wurtzite ZnSe (P63mc), +1.5% biaxial strain in the (0001) plane / PBE+D3(BJ) / atomic volume 23 Å³/atom; vs experiment: unstrained ZnSe (P63mc): volume = 22.39 Å³/atom (diffraction)
InAuCa$_2$O$_4$ (P4/mmm) / GGA-PBE / atomic volume 15 Å³/atom